Computed values

trigonal magnesium yttrium aluminum germanide MgYAlGe2 in P3m1, No. 156 by r²SCAN (remark: doubtful) → resistivity from phonons at 300 K (in the basal plane) 54.75 μΩ cm, resistivity from phonons at 300 K (along c) 87.91 μΩ cm, electron-phonon coupling constant λ 0.185, electrons' mean free path at 300 K 17.05 nm
cubic Cd-Pd-Ni-In compound CdPdNiIn in F-43m, No. 216, in the MgPdNiIn lattice by PBEsol → magnetic moment 0.00 μB per atom
cubic Mn-Au-Ga compound MnAu2Ga in Fm-3m, No. 225, +2.4% [110] uniaxial strain, lateral dimensions fixed by HISS → magnetic moment 1.15 μB per atom
Al6PAs5 in P-4m2, at 4 GPa by PBEsol → volume 21.4 Å³ per atom
Mn2CoAl in F-43m, -3% biaxial strain in the (110) plane by optB86b-vdW+SOC (remark: doubtful) → magnetic moment 0.50 μB per atom; vs measured: unstrained Mn2CoAl (F-43m): saturation moment per atom = 0.5 μB (polycrystal, 5 K, SQUID magnetometry)
rhombohedral zirconium sulfide ZrS2 in R-3m, No. 166 by rVV10 → volume 23.6 Å³ per atom
monoclinic TlPF4 in C2, No. 5 by HSE06+BSE → binding energy of the lowest direct exciton 1.241 eV, energy of the lowest bright exciton 4.071 eV, refractive index at 589 nm with excitons 1.861
tetragonal La-Zn-Sn compound La3ZnSn2 in P4/mmm, No. 123 by PBEsol+SOC → density of states within about 0.2 eV of the Fermi level 0.948 states/eV per atom
monoclinic molybdenum tungsten oxide Mo3WO12 in Cm, No. 8, pressure: 4 GPa by PBEsol (remark: without LO-TO splitting) → highest zone-center phonon 1034 cm⁻¹
Ni3Ag2Bi in P-6m2, on the lattice of Ni3In2Bi by HISS (remark: without LO-TO splitting) → highest zone-center phonon 226 cm⁻¹
hexagonal KHI2 in P63/mmc, No. 194 by r²SCAN → calculated band gap 4.39 eV
rhombohedral calcium lanthanum niobium oxide CaLaNb2O6 in R32, No. 155 by PBEsol → volume 12.6 Å³ per atom
tetragonal Hf-Pd-Cu compound Hf4PdCu in P4/mmm, No. 123 by SevenNet-0 (machine-learned potential) → shear modulus (Hill average) 24.22 GPa, Young's modulus (Hill average) 68.40 GPa, elastic constant C11 164.8 GPa, elastic constant C12 118.2 GPa, elastic constant C13 111.6 GPa, elastic constant C33 157.5 GPa
rhombohedral scandium vanadium nitride ScVN2 in R-3m, No. 166, in the ScTiN2 lattice by PBEsol → resistivity times mean free path, ρλ (in the basal plane) 9.956 10⁻¹⁶ Ω m², resistivity times mean free path, ρλ (along c) 18.06 10⁻¹⁶ Ω m²
orthorhombic GaAl3P2As2 in Pmm2, No. 25, pressure: 3 GPa by HSE06 → calculated smallest direct gap 2.064 eV
trigonal Mg2Zn4SeTe5 in P3m1, No. 156 by HSE06 → calculated smallest direct gap 1.712 eV
orthorhombic Si2Ge3C in Imm2, No. 44 by PBEsol → Vickers hardness (empirical estimate) 10.46 GPa, longitudinal speed of sound in a polycrystal 6.567 km/s, transverse speed of sound in a polycrystal 3.943 km/s, elastic Debye temperature 497.6 K
orthorhombic barium strontium cadmium bromide BaSrCdBr6 in Imm2, No. 44 by HSE06 → calculated band gap 3.14 eV
rhombohedral Ca-Pd-In compound Ca2Pd3In in R-3m, No. 166 by HSE06 → density of states within about 0.2 eV of the Fermi level 0.376 states/eV per atom, shear modulus (Hill average) 33.44 GPa, Young's modulus (Hill average) 88.10 GPa, elastic constant C11 127.4 GPa, elastic constant C12 41.71 GPa, elastic constant C13 57.76 GPa
rhombohedral Pb4CdSTe4 in R-3m, No. 166 by MACE-MPA-0 (machine-learned potential) (remark: without LO-TO splitting) → highest zone-center phonon 210 cm⁻¹
Sr2AgAuO4 in C2/m, +1% biaxial strain in the (100) plane, other dimensions held by PBEsol → energy relative to the unstrained cell 1.790 meV/atom, mean in-plane stress, positive in tension 1.831 GPa
Hf2ZrVN4 in P3m1, on the lattice of Hf2ZrTaN4 by HSE06 → calculated band gap 0.00 eV
orthorhombic barium strontium calcium oxide BaSrCa2O4 in Cmmm, No. 65 by SCAN+rVV10 → calculated band gap 3.00 eV
RbK2ReO4 in I-4, +0.8% biaxial strain in the (001) plane by LC-ωPBE → calculated band gap 9.18 eV
monoclinic Nb-Ga compound Nb5Ga in P2/m, No. 10, +0.75% uniaxial strain parallel to [100] by r2SCAN+D3(BJ) → volume 17.2 Å³ per atom
monoclinic strontium scandium oxide SrSc2O4 in P21/m, No. 11 by PBEsol (remark: doubtful) → hole mass (harmonic mean over directions) 1.040 m_e
hexagonal Zr-Bi compound Zr3Bi in P63/mmc, No. 194 by r²SCAN → density of states within about 0.2 eV of the Fermi level 1.181 states/eV per atom
trigonal Cd3HgSTe3 in P3m1, No. 156, -1.5% [11-20] uniaxial strain, lateral dimensions fixed by Stillinger-Weber (force field) (remark: without LO-TO splitting) → highest zone-center phonon 340 cm⁻¹
tetragonal silver aluminum tin sulfide AgAlSnS4 in I-4, No. 82, +1.6% equibiaxial strain in (001), other strain components zero by r²SCAN → calculated smallest direct gap 2.159 eV
monoclinic Ga2Al2B2Sb5P in C2, No. 5 by LDA → energy of mixing from GaAlBP3 and GaAlBSb3 in the Imm2 structure 48.99 meV/atom
tetragonal hafnium ruthenium boride HfRu2B2 in I4/mmm, No. 139 by MACE-MPA-0 (machine-learned potential) → formation energy -0.47 eV per atom
K2NiF4-type Ba2ZrO4, -4.5% equibiaxial strain in (001), other strain components zero by rigid-ion Morse (force field) (remark: without LO-TO splitting) → highest zone-center phonon 1147 cm⁻¹